First-principles data

Experimentally, MnAs (P63/mmc) has a formation enthalpy of -13.7 kcal/mol (298 K). Calculations on manganese arsenide (MnAs) [Pnma, No. 62] with PBEsol yield an E_form of -0.31 eV per atom.
With PBE, we obtain for Co7Hg5C3 [Pmma] a total magnetic moment per atom of 0.19 μ_B/atom.
Calculations on Na2Bi2O3Se [Imm2] with PBE yield an E_form of -1.11 eV per atom.
Calculations on Bi2 Ga1 In1 [P-4m2, No. 115] with PBE+D3(BJ) (remark: doubtful) yield an average DOS within approximately ±0.2 eV of the Fermi level of 0.101 states/eV per atom.
Calculations on Re1 S4 Ta1 [P-6m2, No. 187] (pressurized to 2 GPa) with PBEsol yield a computed bandgap of 0.00 eV.
Calculations on S3 Se1 W2 [P3m1, No. 156] with PBE+rVV10L yield a mean atomic volume of 18.9 A^3/atom.
Measurements on As1 Mg1 Na1 (P4/nmm) find a volume of 23.18 Å³/atom (diffraction). With r2SCAN+D4, we obtain for As1 Mg1 Na1 [P4/nmm, No. 129] a mean atomic volume of 22.6 A^3/atom.
Calculations on Ni2SeO [P4/mmm] (at 7.5 GPa) with LAK yield an average DOS within approximately ±0.2 eV of the Fermi level of 0.261 states/eV per atom, a mean magnitude of the group velocity on the Fermi surface of 5.432 10⁵ m/s, a DOS spin polarization near EF of -31.36 % and a largest atomic spin magnetic moment of 1.581 μB.
Calculations on thortveitite (scandium disilicate) (biaxially strained by -3% in the (001) plane) with PBEsol yield a CBM effective mass of 2.00 m_e.
With r2SCAN, we obtain for C2 Cr1 Hf1 [R-3m, No. 166] a total magnetic moment per atom of 0.47 μ_B/atom.
Calculations on NdPd2Si2 [I4/mmm] (+2.4% biaxial strain in the (001) plane, other dimensions held) with PBEsol (remark: doubtful: the run may have ended in a false, metastable or unconverged electronic or spin state) yield a total magnetic moment per atom of 0.68 μ_B/atom.
With SevenNet-l3i5+D3(BJ) (machine-learned potential), we obtain for In3AlO6 [R3] (remark: without LO-TO splitting) a highest Γ-point phonon frequency of 632 cm⁻¹.
Calculations on delafossite copper tantalum nitride [R-3m, No. 166] (biaxially strained by -1.6% in the (10-10) plane) with r2SCAN (remark: doubtful) yield a CBM effective mass of 0.34 m_e.
Calculations on Ge1 Si6 Sn1 [R3m, No. 160] with PBE yield a Hill shear modulus of 51.99 GPa, a Young's modulus E in the Hill approximation of 126.8 GPa, an elastic modulus C11 of 150.8 GPa, an elastic modulus C12 of 41.59 GPa and an elastic modulus C13 of 33.77 GPa.
With PBEsol, we obtain for K1 La1 O6 Ti2 [Amm2, No. 38] (+3% [100] uniaxial strain) (remark: doubtful) a hole conductivity effective mass (directional harmonic mean) of 1.143 m_e.
In the lab, NaCl (Fm-3m) shows a band gap of 8.5 eV. With PBE, we obtain for sodium chloride (NaCl) a computed bandgap of 5.21 eV.